formula & symmetry & case & functional & computed bandgap energy [eV] & experiment \\
\hline
Ac2HfN2Se2 & I4/mmm, #139 & lattice fixed to that of Ac2HfN2S2 & revPBE0 & 2.68 & - \\
AgZnTaO4 & I-4 & - & r2SCAN & 2.26 & - \\
cesium hexafluoroiodate(V) & R-3m, #166 & - & AM05 & 3.81 & - \\
Pb2Zn2SeTe3 & P3m1 & - & HSE06 & 1.16 & - \\
LiNbO3-type lithium tantalate & - & -1% [1-100] uniaxial strain & HSE06 & 5.31 & unstrained LiTaO3 (R3c): band gap = 4.53 eV (powder, diffuse reflectance) \\
Pb2GeI6 & R-3m, #166 & - & rVV10 & 1.64 & - \\
iron monoboride & P-6m2, #187 & -0.75% [1-100] uniaxial strain & HSE12s & 0.00 & unstrained FeB (Pnma): band gap = 0 eV (a metal, no gap) \\
Cr3GaTiSe8 & R3m, #160 & parallel (FM) spin order & MGGAC & 0.49 & - \\
Y4BSeS2 & Imma, #74 & Imma chemical order, 62% hetero-pairs & r2SCAN & 0.00 & - \\
Ba4PtPd & C2/m, #12 & - & PBEsol & 0.00 & - \\
CdPb4S4Se & R3m, #160 & +1.5% [11-20] uniaxial strain & PBEsol & 0.35 & - \\
Na2La2AsCl5 & I4/mmm, #139 & - & HSE06+D3(BJ) & 0.53 & - \\
InCdCrBr6 & P312 & - & HSE06 & 1.52 & - \\
H4NiO2F2 & C2/m, #12 & - & r²SCAN+rVV10 & 3.01 & - \\
dicobalt nitride & Pnnm, #58 & - & HSE12 & 0.00 & - \\
Mn5Au7 & C2/m, #12 & - & r2SCAN & 0.00 & - \\